First-principles data

formula	symmetry	system	theory	remark	result	expt.
Sn10Au4Ni	R-3m, rhombohedral	(0001) surface plane, 19.9 Å slab	r2SCAN	-	work function 4.14 eV	-
chalcocyanite (CuSO4)	-	-	r2SCAN	not the ground state	lattice constant a 8.401 Å; lattice constant b 6.647 Å; lattice constant c 4.863 Å	a = 8.409, b = 6.709, c = 4.833 Å (crystal structure refinement, on the paper's own axes)
InAu2SbBi2	R3m, rhombohedral	(11-20) surface plane, 9.4 Å slab	mBEEF	doubtful: it includes the strain energy of another functional's geometry	surface energy 0.45 J/m2	-
MgPd8	I4/mmm	(100) surface, 8.3 Å film	PBEsol	-	density of states within about 0.2 eV of the Fermi level 1.499 states/eV per atom	-
AuCoS2	P2/c	(010) surface, 9.9 Å film	PBEsol	-	work function 5.07 eV	-
Pb7SnS8	P4/mmm	neutral S-on-Pb antisite (site 4 of 4), 32-atom cell, from the pure elements	LDA	doubtful: the cell's symmetry or starting geometry may have kept it from a lower structure	formation energy 3.17 eV	-
SnZrS4	C2/m, monoclinic	two-dimensional crystal, 2-layer stack	rev-vdW-DF2	-	ionization potential 6.79 eV	-
Al2Rh3Fe	P4/mmm, tetragonal	(101) surface plane, 11.2 Å slab	HSE06	-	magnetic moment 0.76 μB/atom	-
NiIr	I4_1/amd, tetragonal	-	SevenNet-0 (machine-learned potential)	-	shear modulus (Hill average) 52.11 GPa; Young's modulus (Hill average) 147.2 GPa; elastic constant C11 315.8 GPa; elastic constant C12 248.8 GPa; elastic constant C13 268.6 GPa; elastic constant C33 315.9 GPa	-
AlIn5PSb5	P1, triclinic	neutral P antisite on the Sb site (site 2 of 5), 36-atom simulation cell, with respect to the elemental phases	PBEsol+D3(BJ)	doubtful: it includes the strain energy of another functional's geometry	formation energy 0.10 eV	-
BaLi2SiTe4	I-42m, tetragonal	-	LDA	-	calculated smallest direct gap 0.661 eV	-
SrNb5O8	P4/m	-	HISS	-	density of states within about 0.4 eV of the Fermi level 0.121 states/eV per atom	-
ErSF	P4/nmm, tetragonal	-	v2-sregTM	not the ground state	calculated band gap 0.00 eV	-
Zn3Cd2Mg3O8	Cm, monoclinic	S atom occupying an O lattice site (site 4 of 8), 1/16 substitution	r2SCAN	-	substitution energy 3.24 eV	-
Al3In3As4Sb2	Cm, monoclinic	Pb atom occupying an In lattice site (next to 2 As and 2 Sb), 1/9 substitution	r2SCAN	-	lattice constant a 15.88 Å; lattice constant b 4.266 Å; lattice constant c 10.30 Å; mean distance from the doped site to its 4 nearest neighbours 2.815 Å; change in volume per atom 1.228 %	-
PbB4O7	Pmn2_1, orthorhombic	Ga atom occupying a Pb lattice site, 1/4 substitution	r²SCAN+rVV10	doubtful	calculated widest gap near the Fermi level 2.070 eV	-
AgCuS6	P-1	neutral S vacancy (next to 2 Cu and 1 S), 32-atom cell, from the pure elements	r²SCAN+D3(BJ)	-	formation energy 0.64 eV	-
Al3MoW2N6	P3m1, trigonal	Ru atom occupying a Mo lattice site, 1/4 substitution	PBEsol	-	substitution energy 0.90 eV	-
Cu2LaMg	-	slab model of the (10-10) surface, roughly 8 Å in thickness, outermost Cu sites occupied by Co	HSE03	doubtful	work function 2.95 eV	-
ordered MgIn4.5Ga0.5	P4/mmm, tetragonal	Zn atom occupying a Mg lattice site, 1/4 substitution	PBEsol	-	density of states within about 0.4 eV of the Fermi level 0.413 states/eV per atom	-
Sb3AsSe8	Cm, monoclinic	-	r²SCAN+D3(BJ)	-	density 5.546 g/cm³; mean distance to the nearest neighbour 2.487 Å; lattice constant a 16.14 Å; lattice constant b 4.001 Å; lattice constant c 12.10 Å; β of the conventional cell 124.8 °	-
PdZr3Hf3Sb2	P31m, trigonal	neutral Hf antisite on the Zr site, supercell size: 27 atoms	r2SCAN	-	density of states within about 0.4 eV of the Fermi level 0.603 states/eV per atom	-
Fe3Sn	P63/mmc	-	PBEsol	-	magnetic moment 1.64 μB/atom	net moment = 1.7 μB/atom (at 2 K, by SQUID magnetometry, on a single crystal)
nordenskiöldine (CaB2SnO6)	-	-	WC	-	formation energy -2.49 eV/atom	-